Calculated properties

At the GGA-PBE level, orthorhombic ordered Ge$_{0.25}$Si$_{0.75}$ (Fmm2) shows a lattice constant a of 3.913 Å, a lattice constant b of 9.532 Å, a lattice constant c of 9.648 Å, a density of 2.895 g/cm³, a mean distance to the nearest neighbour of 2.383 Å and a shortest distance from Ge to its first shell of neighbours of 2.409 Å.

According to GGA-PBEsol, β-SnTe (-3% (001) biaxial strain) has a volume of 29.2 Å³ per atom. In the lab, unstrained SnTe (Fm-3m) shows a volume of 31.45 Å³/atom (diffraction).

According to r²SCAN, monoclinic YInN$_2$ (Cm) (remark: doubtful: it includes the strain energy of another functional's geometry) has a formation energy of -0.99 eV per atom.

According to r²SCAN, TiZrO4 (R-3m) has a formation energy of -3.40 eV per atom. Experiment gives TiZrO4 (Pbcn) a formation enthalpy of -2024.1 kJ/mol (298 K).

At the GGA-PBEsol level, Ta5TiC3Si3 (Cm) (-1.5% biaxial strain in the (001) plane) shows a volume of 13.4 Å³ per atom.

According to GGA-PBE, CsKAgLaCl6 (F-43m) has a hole mass (harmonic mean over directions) of 0.929 m_e.

According to PBE+D3(BJ), tetragonal Na$_3$HI$_2$ (P4/mmm) has a volume of 30.8 Å³ per atom.

At the SevenNet-0 (machine-learned potential) level, cubic Ti$_2$MnOs (Fm$\bar{3}$m) (under 3 GPa pressure) shows a lowest optical phonon at the zone centre (negative if imaginary) of 111.6 cm⁻¹.

According to r2SCAN+D4, trigonal SrCdZnAs$_2$ (P3m1) (ε$_{biax}$ = +3% in the (0001) plane, all other strains zero) (remark: without LO-TO splitting) has a highest zone-center phonon frequency of 174 cm⁻¹.

At the r²SCAN level, rhombohedral ordered CdS$_{0.6}$Se$_{0.4}$ (R3m) (remark: without LO-TO splitting) shows a highest zone-center phonon frequency of 291 cm⁻¹.

At the r²SCAN level, CdCl2-type NiCl$_2$ shows a calculated band gap of 2.14 eV. Experiment gives it a band gap of 4.7 eV (single crystal, 100 K, photoconductivity).

At the r²SCAN level, tetragonal Li$_2$PdBr$_4$ (P4/mmm) shows a mean electron effective mass of 0.61 electron masses.

According to SevenNet-0 (machine-learned potential), cubic IrIn$_6$Si$_2$O$_8$ (Fm$\bar{3}$m) has a volume of 15.7 Å³ per atom.

According to r²SCAN, rhombohedral ordered MgSn$_{0.5}$Si$_{0.5}$O$_3$ (R3) (+1.5% (0001) biaxial strain) has an energy relative to the unstrained cell of 6.223 meV/atom and a mean in-plane stress, positive in tension of 6.677 GPa.

At the PET-OMat-S (machine-learned potential) level, L10 AgAu (P4/mmm) (+1% uniaxial deformation along [100]) shows an energy relative to the unstrained cell of 0.306 meV/atom and a uniaxial stress, positive in tension of 0.520 GPa.

At the PW91 level, tetragonal NbWO$_5$ (I4mm) shows a volume of 18.6 Å³ per atom.

According to GGA-PBEsol, LiLaV2O7 (I-4m2) (remark: doubtful: the gap is so narrow that the bands may be inverted) has a mean electron effective mass of 0.41 electron masses.

At the PBE+U level, rhombohedral ScBi$_2$FeO$_6$ (R3) (-2% (0001) biaxial strain) shows a hole mass (harmonic mean over directions) of 1.869 m_e and a largest spin moment on one atom of 4.244 μB.

At the GW (G0W0@PBE) level, MgZnO2 (P3m1) (+1% biaxial strain in the (0001) plane, other dimensions held) shows a calculated smallest direct gap of 3.017 eV. Experiment gives MgZnO2 (alloy, P63mc) a band gap of 4.5 eV (film).

At the MACE-MPA-0 (machine-learned potential) level, rhombohedral Rh$_3$Cu$_3$Al$_2$ (R$\bar{3}$m) shows a formation energy of -0.30 eV per atom.

According to HSE06@PBE, MgZn2Te3 (P63mc) has a calculated band gap of 2.26 eV.

At the EAM (force field) level, trigonal CoPdNi (P3m1) shows a bulk modulus of 160 GPa.

According to GGA-PBE, rhombohedral Mn$_3$BiO$_8$ (R$\bar{3}$m) has a largest spin moment on one atom of 2.653 μB.

At the GGA-PBEsol level, an isolated sheet of Ge$_2$PBr (+1% in-plane biaxial strain) shows a lowest optical phonon at the zone centre (negative if imaginary) of 41.92 cm⁻¹.